[HSE06 hybrid DFT] BaLa2Co (space group R3m) (remark: without LO-TO splitting): highest phonon wavenumber at q = 0 (without LO–TO splitting) = 150 cm^-1
[vdW-DF-C09] Ca2ZnCdSi2 (space group C2/m) (remark: doubtful: it includes the strain energy of another functional's geometry): heat of formation = -0.47 eV atom⁻¹
[HISS] InGa5B2Sb8 (space group R3m), -3% uniaxial strain along [11-20]: average volume per atom = 25.8 Å^3/atom
[DFT (PBEsol)] SrSiN2 (space group #122): electron effective mass m* = 1.03 m_0
[r2SCAN meta-GGA] TaNbInC (space group #187): ρ(300 K) = 23.4 micro-ohm cm
[DFT (PBEsol)] BaMgO2 (space group #152): heat of formation = -2.68 eV atom⁻¹
[r2SCAN meta-GGA] BaSrFe2O6 (space group #225): magnetic moment per atom = 0.80 μ_B/atom
[PET-OMat-S+D3(BJ) (machine-learned potential)] H3SBr (space group R3m) (remark: without LO-TO splitting): highest phonon wavenumber at q = 0 (without LO–TO splitting) = 2096 cm^-1
[optB86b-vdW] eta-Mn3N2: D(E) averaged from about 0.4 eV below to about 0.4 eV above EF = 0.648 states/eV per atom, max. atomic spin moment ms = 2.673 Bohr magnetons; vs observed: ordered moment = 3.4 μB (for Mn, 11 K, neutron powder diffraction)
[rVV10] ZrSnTe4 (space group #10): heat of formation = -0.43 eV atom⁻¹
[SevenNet-0 (machine-learned potential)] BaCuSn2Ge (space group #107): average volume per atom = 25.4 Å^3/atom
[PET-OMat-S (machine-learned potential)] Mo2TaVC2 (space group Cm) (remark: without LO-TO splitting): highest phonon wavenumber at q = 0 (without LO–TO splitting) = 713 cm^-1
[r2SCAN meta-GGA] ThOsH6 (space group #166), +1% biaxial strain in the (10-10) plane: static relative permittivity = 51.6
[DFT (PBEsol)] RbAlMo2O8 (space group P-3m1): heat of formation = -2.30 eV atom⁻¹
[SevenNet-l3i5 (machine-learned potential)] HfMo2C3 (space group P-3m1): softest optical mode frequency at q = 0 (negative if unstable) = 84.87 cm^-1
[optB88-vdW] Y6Al2C (space group #225): D(E) averaged from about 0.2 eV below to about 0.2 eV above EF = 0.667 states/eV per atom
[rVV10] Bi4S4ICl3 (space group #156): bulk modulus K = 24 GPa
[rSCAN] LuInB2O6 (space group R-3) (remark: doubtful: it includes the strain energy of another functional's geometry): alloy formation enthalpy from the R-3c parent compounds LuBO3 and InBO3 = -0.313 meV per atom
[HSE06+D3(BJ)] IrTeI (space group #156) (remark: doubtful: it relaxed to a cell whose proportions differ from the given one's by over 8%): electron effective mass m* = 0.41 m_0
[optPBE-vdW] Zr3S3SeTe2 (space group #8), +3% biaxial strain in the (001) plane: average volume per atom = 28.6 Å^3/atom
[r2SCAN+rVV10] Ta3NbMo2 (space group P4/mmm): D(E) averaged from about 0.2 eV below to about 0.2 eV above EF = 0.925 states/eV per atom
[GFN1-xTB (tight binding)] SiGe (space group Imm2), at 1.5 GPa: average volume per atom = 23.8 Å^3/atom
[r2SCAN+D4] InGaAl2Sb4 (space group #82): calculated VBM–CBM gap = 0.97 eV
[DFT (PBEsol)] RhZnSn (space group #216), on the lattice of AgZnSn: ρ(300 K) = 15.1 micro-ohm cm
[r2SCAN meta-GGA] CsKRb2Mg4Bi4 (space group #107) (remark: doubtful): static relative permittivity = 12.5
[r2SCAN meta-GGA] MgAlSiN3 (space group #4) (remark: without LO-TO splitting): highest phonon wavenumber at q = 0 (without LO–TO splitting) = 903 cm^-1
[PET-OMat-S (machine-learned potential)] LaFe2Al (space group #166): average volume per atom = 19.5 Å^3/atom
[RS-DDH] RbHS (space group #11): calculated Eg (direct) = 5.820 eV
[DFT (PBEsol)] Ba2SH2 (space group P-3m1), at 6 GPa (remark: without LO-TO splitting): highest phonon wavenumber at q = 0 (without LO–TO splitting) = 837 cm^-1
[r2SCAN meta-GGA] MoRh2Zn (space group #123): lattice parameter along the a axis = 2.810 Å, c lattice constant = 7.056 Å, density = 10.94 g/cc, average nearest-neighbour interatomic distance = 2.641 Å
[r2SCAN meta-GGA] Gd6Ga2CO (space group #225): bulk modulus K = 81 GPa
[DFT (PBEsol)] TaTi2Mo9 (space group Immm): longitudinal acoustic velocity (polycrystalline average) = 5.972 km s⁻¹, transverse acoustic velocity vT in polycrystalline form = 2.957 km s⁻¹, θD from elastic constants = 397.0 K